Calculated properties

tin diiodide, 2D sheet by r2SCAN meta-GGA => softest optical mode frequency at q = 0 (negative if unstable) 53.18 cm^-1
indium(II) sulfide in No. 140 by DFT (PBE) => theoretical smallest direct gap 0.290 eV; vs measured: InS (orthorhombic, Pnnm): smallest direct gap = 2.58 eV (single crystal, 10 K, optical absorption)
2H-gallium(III) antimonide by SevenNet-l3i5+D3(BJ) (machine-learned potential) => volume 28.0 Å³/atom
AuAg₂Sn in No. 40 by TPSS (remark: doubtful: it includes the strain energy of another functional's geometry) => enthalpy of formation -0.07 eV per atom
CSi₃ in No. 160 by DFT (PBE) => softest optical mode frequency at q = 0 (negative if unstable) 149.9 cm^-1
RuNiBi2 in P-3m1, -0.8% biaxial strain in the (0001) plane by vdW-DF2 => density of electronic states g(E) within roughly 0.2 eV on either side of the Fermi level 0.882 states/eV per atom, energy relative to the unstrained structure 0.901 meV/atom, mean in-plane normal stress in the tension-positive convention -0.870 GPa
RhPtNi₃Al₁₀ in No. 6 by MACE-MPA-0 (machine-learned potential) => volume 16.1 Å³/atom
TiAl3-type TaGa₃ by DFT-LDA => density of electronic states g(E) within roughly 0.2 eV on either side of the Fermi level 0.179 states/eV per atom
copper scandium oxide in No. 156, at 4 GPa by DFT (PBE) => volume 12.1 Å³/atom; vs measured: CuScO2 (P63/mmc) at ambient pressure: volume = 12.79 Å³/atom (250 K, diffraction)
cobalt(III) fluoride in No. 221 by DFT (PBE) => enthalpy of formation -1.69 eV per atom; vs measured: CoF3 (R-3c): formation enthalpy = -790 kJ/mol, or -2.05 eV/atom (298 K)
TiVMoN₃ in No. 156 by r2SCAN meta-GGA => density of electronic states g(E) within roughly 0.2 eV on either side of the Fermi level 0.500 states/eV per atom
SnSi2O6 in C222, +3% biaxial strain in the (100) plane by DFT (PBE) => a-axis length 5.102 Å, lattice parameter b 9.910 Å, unit-cell parameter c 6.090 Å, mass density 2.921 g/cm^3, mean distance to the closest neighbouring atom 1.668 Å, smallest first-neighbour distance of oxygen 1.626 Å